Simulation summary

Compound & Symmetry & Case & measured & Functional & Remark & Cell volume per atom [Å³ per atom] \\
\hline
NiFe & Pm$\bar{3}$m & - & NiFe (P4/mmm): volume 11.49 Å³/atom (diffraction) & EAM (force field) & - & 11.6 \\
Ba$_3$MgNb$_2$O$_9$ & P$\bar{3}$m1 & - & volume 13.65 Å³/atom (diffraction) & SevenNet-l3i5 (machine-learned potential) & - & 14.3 \\
Ni2In-type Rb$_2$S & P6$_3$/mmc & - & Rb2S (Fm-3m): volume 37.31 Å³/atom (diffraction) & PW91 & - & 33.9 \\
NbVW$_2$ & P2/m & P2/m ordering, 50% unlike pairs & - & SevenNet-l3i5 (machine-learned potential) & - & 15.9 \\
CuZn2As2O8 & P-1 & +1.5% biaxial strain in the (010) plane & unstrained CuZn2As2O8 (P-1): volume 12.04 Å³/atom (diffraction) & MACE-MPA-0 (machine-learned potential) & - & 13.0 \\
WCrO$_6$ & P4/mmm & - & - & DFT-PBE & - & 13.1 \\
Sn$_3$SiC$_4$ & P$\bar{4}$3m & P$\bar{4}$2m-type ordering & - & DFT-PBE & - & 14.7 \\
Al3P2As & P3m1 & - & - & MACE-MPA-0 (machine-learned potential) & - & 21.5 \\
CoZnTe$_2$ & R3m & +3% uniaxial deformation along [1$\bar{1}$00] & - & DFT-PBEsol & - & 25.3 \\
PbSi$_5$C$_6$ & P3m1 & (0001) plane strained biaxially by -2.4% & - & GFN1-xTB (tight binding) & - & 11.7 \\
MgCdSn2O6 & R3 & - & - & MACE-MPA-0 (machine-learned potential) & - & 12.5 \\
rock-salt ZnO & Fm$\bar{3}$m & - & ZnO (P63mc): volume 11.90 Å³/atom (293 K, diffraction) & SevenNet-l3i5 (machine-learned potential) & - & 10.2 \\
AuMn & Pm-3m & - & - & PET-OMat-S (machine-learned potential) & not the ground state & 16.6 \\
VAsO5 & P-1 & - & VAsO5 (P21/c): volume 11.92 Å³/atom (298 K, diffraction) & MACE-MPA-0+D3(BJ) (machine-learned potential) & doubtful: it relaxed to a cell whose proportions differ from the given one's by over 8% & 16.0 \\
Si$_2$CGe & Pmm2 & - & - & PET-OMAD-S (machine-learned potential) & - & 15.4 \\
SnGe & Imm2 & +1% uniaxial deformation along [010] & - & MACE-MPA-0 (machine-learned potential) & - & 29.2 \\